Computed values

ordered K₀.₄Na₀.₆Br (I4/mmm), point defect Cs(K), sublattice concentration 1/10 by DFT-r2SCAN => cell parameter a 4.487 Å, unit cell dimension c 30.99 Å, mean distance between the dopant and its 6 nearest neighbours 3.398 Å, volumetric strain based on volume per atom 1.986 %
HfZrCN (R3m) by DFT-PBE => mean density of states in a window of roughly ±0.2 eV centred on EF 0.234 states/eV per atom, average Fermi velocity 8.648 10⁵ m/s
InAlN2 (I-42d), neutral In vacancy, 32-atom cell, from the pure elements by SevenNet-l3i5 (machine-learned potential) => E_form 5.60 eV
HfTiSSe3 (C2/m) by r2SCAN+D3(BJ) => ΔHf -1.51 eV atom⁻¹
Nb₄P₄Se₃S (C2) by DFT-r2SCAN (remark: doubtful: it includes the strain energy of another functional's geometry) => ΔHf -0.85 eV atom⁻¹
BiNbO₄ (Pnna), point defect Ge(Bi), sublattice concentration 1/8 by DFT-PBEsol => calculated maximum gap around the Fermi energy 1.242 eV, calculated energy gap between occupied and unoccupied states 0.597 eV; vs experiment: BiNbO4 (Pnna): optical gap = 3.08 eV (at an unstated temperature, by diffuse reflectance, on a polycrystal)
hexagonal La₂O₂S, point defect Va(La)[0], 30-atom supercell, elemental reference states by DFT-PBEsol => E_form 12.41 eV
CoNiSi4 (R-3m), neutral Ni vacancy, 24-atom cell, from the pure elements by DFT-r2SCAN (remark: doubtful: it includes the strain energy of another functional's geometry) => E_form 2.91 eV